Calculated properties

CuLiFrPo₂ in I-4m2, No. 119; GGA-PBEsol (remark: without LO-TO splitting); highest Γ-point phonon frequency: 343 cm-1
ScFrS₂ in P6₃/mmc, No. 194, using the FrScSe₂ cell parameters; GGA-PBEsol (remark: without LO-TO splitting); highest Γ-point phonon frequency: 314 cm-1
PbAs₂O₆ in P-31m, No. 162; GGA-PBEsol (remark: without LO-TO splitting); highest Γ-point phonon frequency: 713 cm-1
Ba6NaCd2In3 in Immm, +2% biaxial strain in the (010) plane, other dimensions held; PET-OMAD-S (machine-learned potential) (remark: without LO-TO splitting); highest Γ-point phonon frequency: 112 cm-1
ZrScN in P3m1, No. 156; HSE (remark: without LO-TO splitting); highest Γ-point phonon frequency: 509 cm-1
In₂ZnCu in P6₃/mmc, No. 194; GGA-PBEsol (remark: without LO-TO splitting); highest Γ-point phonon frequency: 201 cm-1
Ta2Nb2AsN3 in Pmm2, +0.8% biaxial strain in the (001) plane; r²SCAN (remark: without LO-TO splitting); highest Γ-point phonon frequency: 545 cm-1
PbSiGe₆ in I-4, No. 82, biaxially strained by +1% in the (001) plane; PET-OMAD-S (machine-learned potential) (remark: without LO-TO splitting); highest Γ-point phonon frequency: 343 cm-1
Al₅TaTi₂ in Pmm2, No. 25; MACE-MPA-0 (machine-learned potential) (remark: without LO-TO splitting); highest Γ-point phonon frequency: 345 cm-1
tetragonal Pt₂Si, [110]–[001] shear strain: +3.6%; GGA-PBEsol (remark: without LO-TO splitting); highest Γ-point phonon frequency: 358 cm-1
Ga₂ZnMgBa in I-4m2, No. 119, uniaxially strained by +1% along [110]; r²SCAN (remark: without LO-TO splitting); highest Γ-point phonon frequency: 228 cm-1
PtHf₂S₅Se in P3m1, No. 156; PET-MAD-S 1.6+D3(BJ) (machine-learned potential) (remark: without LO-TO splitting); highest Γ-point phonon frequency: 338 cm-1
AuAsO₄ in I-4, No. 82; GGA-PBEsol (remark: without LO-TO splitting); highest Γ-point phonon frequency: 790 cm-1
K2PbSnAs2 in P3m1; LDA (remark: without LO-TO splitting); highest Γ-point phonon frequency: 216 cm-1
CdCu₂SiSTe₃ in Cm, No. 8; r²SCAN (remark: without LO-TO splitting); highest Γ-point phonon frequency: 432 cm-1
ordered Cd₀.₅Zn₀.₅Se in P-4m2, No. 115; GGA-PBEsol (remark: without LO-TO splitting); highest Γ-point phonon frequency: 203 cm-1
As₄O₂S₂TeSe in Cm, No. 8; HSE06+D3(BJ) (remark: without LO-TO splitting); highest Γ-point phonon frequency: 677 cm-1
ZnCu₂SiS₂Se₂ in Fmm2, No. 42, biaxially strained by -3% in the (001) plane; MACE-MPA-0 (machine-learned potential) (remark: without LO-TO splitting); highest Γ-point phonon frequency: 434 cm-1
B3 ZnO, uniaxially strained by -2.4% along [110]; LDA (remark: without LO-TO splitting); highest Γ-point phonon frequency: 420 cm-1 [measured: unstrained ZnO (P63mc): highest zone-centre phonon 551.7 cm⁻¹ (single crystal, 10 K, inelastic neutron scattering)]
alpha-Bi₂SeO₅, uniaxially strained by +1.6% along [001]; rVV10 (remark: without LO-TO splitting); highest Γ-point phonon frequency: 742 cm-1
LuScCu2O2Se2 in P4mm; GGA-PBEsol (remark: without LO-TO splitting); highest Γ-point phonon frequency: 553 cm-1
ScCsSeTe in R3m, No. 160; GGA-PBEsol (remark: without LO-TO splitting); highest Γ-point phonon frequency: 250 cm-1
Tl₃CuP₂Te₂ in P-4m2, No. 115; PET-OMat-S+D3(BJ) (machine-learned potential) (remark: without LO-TO splitting); highest Γ-point phonon frequency: 271 cm-1
Mo₂NbSe₂Te₄ in P3m1, No. 156, at p = 1.5 GPa; rVV10 (remark: without LO-TO splitting); highest Γ-point phonon frequency: 276 cm-1